Compound, Symmetry, Case, Method, Remark, Result, experiment
monoclinic ordered Sc0.25Ga0.25Al0.5N, No. 6, -, PW91, -, calculated minimum direct energy gap 3.293 eV, -
NbWSe4, Cmmm, -, DFT-LDA, doubtful: it includes the strain energy of another functional's geometry, heat of formation -0.4 eV/atom, -
orthorhombic YAlO3, No. 74, -, r2SCAN meta-GGA, doubtful, harmonic mean of the directional hole effective masses 1.021 m0, -
orthorhombic ordered Zr0.5Ti0.5O2, No. 65, -, HSE06 hybrid DFT, "doubtful: the step to a band edge, which was taken from another method's bands, may not hold here", calculated band gap 3.6 eV, "Zr0.5Ti0.5O2 (alloy, Pbcn): band gap 3.65 eV (diffuse reflectance at room temperature)"
trigonal Cu2ScGaO4, No. 164, -, SevenNet-l3i5 (machine-learned potential), without LO-TO splitting, ω_max(Γ) 730 cm-1, -
orthorhombic KAgMnO2, No. 40, -, r2SCAN meta-GGA, -, magnetic moment per atom 0.0 μ_B/atom, -
orthorhombic Co4NiSi10, No. 71, (001) in-plane biaxial strain of +0.8%, DFT (PBEsol), -, volume 13 Å^3/atom, -
Ga2CS, R3m, "+2% uniaxial strain along [0001], other dimensions held", HSE06@PBE, -, calculated band gap 1.7 eV, -